First-principles data

In2SeS (Cm), two-dimensional (2D) nanosheet, 2 layers by optB88-vdW (remark: doubtful) → EA 4.8 eV
ZrNiSi2 (Pmn21), (010) surface, 5.7 Å film by DFT-LDA → vacuum work function 3.2 eV
CoZn4O5 (Immm) by DFT (PBE) → magnetic moment 0.3 Bohr magnetons per atom
1T-TiSe2, two-dimensional (2D) nanosheet, 3 layers by PBE+D3(BJ) → cleavage energy Ecl 0.6 J/m^2
PbSi2Ge3 (I-4m2), (100) slab, 6.2 Å film by DFT (PBE) → vacuum work function 4.3 eV
Bi2OS2 (P4/nmm), two-dimensional (2D) nanosheet, 2 layers by r2SCAN+rVV10 → EA 4.2 eV
WCrGe2Si2 (Amm2), substitutional Ni impurity at the Si site (Ni_Si) (next to 3 Cr, 5 Ge and 2 W), 1 in 12 by DFT (PBE) → electronic DOS in a window of about ±0.4 eV centered on the Fermi energy 0.413 states/eV per atom, spin polarization ratio near the Fermi energy -6.81 %, maximum local spin moment 0.204 μB
GeSiO4 (Cmmm), In substituting for Si, 1 in 4 by PBE+D3 → substitution energy 5.8 eV
ScSbSeTe2 (R3m), sheet, 3 layers by rev-vdW-DF2 → calculated E_gap 0.0 eV
InGaAlSb3 (Imm2), (010) slab, 4.4 Å film by DFT-LDA → ionization potential (IP) 4.9 eV
Li2TaNbO6 (R3), substitutional Pb impurity at the Li site (Pb_Li) (site 1 of 2), 1 in 8 by PET-OMat-S (machine-learned potential) → substitution energy 2.9 eV
LaOI (P4/nmm), two-dimensional (2D) nanosheet, 1 layer by vdW-DF-cx → calculated E_gap 3.4 eV [measured: bulk LaOI (P4/nmm): band gap = 4.82 eV (powder, diffuse reflectance)]
Li2ClBr (P3m1) by DFT (PBEsol) → V/N 22 Å³ per atom
HfZrC2 (Pmmn), neutral C vacancy (V_C) (next to 2 Hf and 4 Zr), 32-atom cell by DFT-LDA → electronic DOS in a window of about ±0.4 eV centered on the Fermi energy 0.209 states/eV per atom
Ga3Al5As8 (Cm) by DFT (r2SCAN) → average bond length from As to its 4 closest atoms 2.457 angstrom
SeS2 (C2), neutral Se interstitial, 24-atom cell, Se-rich by r2SCAN+D3(BJ) (remark: doubtful: it includes the strain energy of another functional's geometry) → defect formation enthalpy ΔHf 1.1 eV